DFT results

At the GGA-PBEsol level, HfPt (space group Cmcm) (on the lattice of TiPt) shows a mean distance to the nearest neighbour of 2.610 Å and a mean distance from the Hf site to its 9 nearest neighbours of 2.728 Å.

At the HSE level, tetragonal MnZn₂CoSe₄ (space group P4̄2m, No. 111) (uniaxial strain ∥ [001]: +1.5%) shows a lowest optical phonon at the zone centre (negative if imaginary) of 64.86 cm⁻¹.

According to GGA-PBEsol, rhombohedral Nb₃C₂ (space group R3m, No. 160) (lattice parameters set to Zr₃C₂ values) has a resistivity from phonons at 300 K (in the basal plane) of 44.24 μΩ cm, a resistivity from phonons at 300 K (along c) of 71.05 μΩ cm, an electron-phonon coupling constant λ of 0.784 and an electrons' mean free path at 300 K of 2.914 nm.

According to GGA-PBEsol, tetragonal AlBN₂ (space group P4̄m2, No. 115) (under 2.5 GPa pressure) has a volume of 7.9 Å³/atom.

When unstrained KBe2BO3F2 (R32) is measured, the refractive index is 1.492 (at 400 nm, in the basal plane). According to r2SCAN+D3(BJ), rhombohedral KBe₂BO₃F₂ (space group R32, No. 155) ((101̄0) biaxial strain, ε = -0.75%) has a mean electronic relative permittivity of 2.157 and a long-wavelength refractive index (mean over directions) of 1.468.

At the MACE-MPA-0+D3(BJ) (machine-learned potential) level, hexagonal SrCuBi (space group P6₃/mmc, No. 194) shows a volume of 26.4 Å³/atom.

According to GGA-PBEsol, rhombohedral MgSnTe₂ (space group R3̄m, No. 166) has a density of states within about 0.2 eV of the Fermi level of 0.028 states/eV per atom.

According to r²SCAN, Y2Ni2Te (space group P-6m2) has a lattice constant a of 4.024 Å, a lattice constant c of 7.923 Å, a density of 6.318 g/cm³, a mean distance to the nearest neighbour of 2.740 Å, a shortest distance from Te to its first shell of neighbours of 3.171 Å and a longest distance from Te to its first shell of neighbours of 3.171 Å.

At the r²SCAN level, cubic Sr₂AuP (space group Fm3̄m, No. 225) shows a lattice constant a of 7.517 Å, a density of 6.304 g/cm³, a mean distance to the nearest neighbour of 3.255 Å and a shortest distance from Au to another atom of 3.255 Å.

At the GGA-PBEsol level, triclinic MgCo₄Te₂Se₃ (space group P1, No. 1) shows a density of 6.812 g/cm³, a mean distance to the nearest neighbour of 2.325 Å, a lattice constant a of 5.645 Å, a lattice constant b of 6.287 Å, a lattice constant c of 6.362 Å and a mean distance from the Co site to its 4 nearest neighbours of 2.359 Å.

At the BEEF-vdW level, orthorhombic W₃NbRh₂ (space group Fmm2, No. 42) shows a density of states within about 0.2 eV of the Fermi level of 1.042 states/eV per atom.

At the GGA-PBEsol level, In5N2P2As (space group Imm2) shows an elastic Debye temperature of 285.9 K.

At the HSE level, tetragonal Mg₂Pt₅Cu (space group I4/mmm, No. 139) shows a calculated band gap of 0.00 eV.

At the r2SCAN+rVV10 level, monoclinic AlB₂N₃ (space group Cm, No. 8) (under 7.5 GPa pressure) (remark: without LO-TO splitting) shows a top optical phonon of 1349 cm-1.

At the GGA-PBEsol level, tetragonal Sr₂ScO₃Cl (space group P4/nmm, No. 129) shows an elastic Debye temperature of 422.6 K.

At the r²SCAN level, orthorhombic TaMo₂N (space group Cmmm, No. 65) shows a density of 11.60 g/cm³, a mean distance to the nearest neighbour of 2.109 Å, a lattice constant a of 4.444 Å, a lattice constant b of 8.251 Å, a lattice constant c of 3.022 Å and a mean distance from the Mo site to its 2 nearest neighbours of 2.072 Å.

According to PBEsol0, rhombohedral MgInAlO₄ (space group R3m, No. 160) (uniaxial strain ∥ [0001]: +2%) has a calculated smallest direct gap of 5.074 eV.

At the GGA-PBEsol level, B20 manganese monosilicide ((001)-plane biaxial strain: +2.25%, cell clamped out of plane) shows a lowest optical phonon at the zone centre (negative if imaginary) of 200.1 cm⁻¹.

At the r²SCAN level, orthorhombic Ca₃Mn₂O₅ (space group Immm, No. 71) shows a lattice constant a of 3.290 Å, a lattice constant b of 3.809 Å, a lattice constant c of 19.77 Å, a density of 4.157 g/cm³ and a mean distance to the nearest neighbour of 2.054 Å.

At the r2SCAN+D3(BJ)-ATM+SOC level, Cu2CdGeTe4 (space group I-42m) shows a volume of 28.3 Å³/atom.

At the GGA-PBEsol level, Ba2LuO3Cl (space group P4/nmm) shows a mean electron mass of 0.63 m_e.

According to PET-MAD-S 1.6 (machine-learned potential), rhombohedral BaSbH (space group R3m, No. 160) has an energy of formation of -0.77 eV/atom.

According to r²SCAN, rhombohedral Sc₃In₃GaN₇ (space group R3m, No. 160) ((0001) biaxial strain, ε = -1%) has a lowest optical phonon at the zone centre (negative if imaginary) of 67.67 cm⁻¹, a mean electronic relative permittivity of 8.681 and a long-wavelength refractive index (mean over directions) of 2.946.

At the GGA-PBEsol level, monoclinic AgInSn (space group P2/m, No. 10) (remark: without LO-TO splitting) shows a top optical phonon of 142 cm-1.

According to optB88-vdW, tetragonal FePt₂Cd (space group P4/mmm, No. 123) has a calculated band gap of 0.00 eV.

According to PET-OMAD-S (machine-learned potential), cubic BaY₃Pd (space group Pm3̄m, No. 221) has a bulk modulus of 44 GPa.

According to BEEF-vdW, Ga2Al2PAs3 (space group R3m) has an energy of formation of -0.43 eV/atom.

Experimentally, InPd (B2, Pm-3m) has a band gap of 0 eV (a metal, no gap). According to optB88-vdW, InPd (space group P63/mmc) has a calculated band gap of 0.00 eV.

When unstrained AgIn2 (C16, I4/mcm) is measured, the band gap is 0 eV (a metal, no gap). According to TASK, phi-AgIn₂ (space group I4/mcm, No. 140) ((001) biaxial strain, ε = -2%) has a calculated band gap of 0.00 eV.

According to HSE, monoclinic SnPbGe₄S₂Te₄ (space group Cm, No. 8) ((001) biaxial strain, ε = +3%) has a longest distance from Sn to its first shell of neighbours of 2.727 Å and a strain normal to the (001) plane of -2.516 %.

According to r2SCAN+rVV10, orthorhombic manganese metasilicate (space group Pmma, No. 51) (remark: not the ground state) has a largest spin moment on one atom of 4.261 μB.

At the GGA-PBEsol level, hexagonal TiTaInC (space group P6̄m2, No. 187) shows a volume of 14.9 Å³/atom.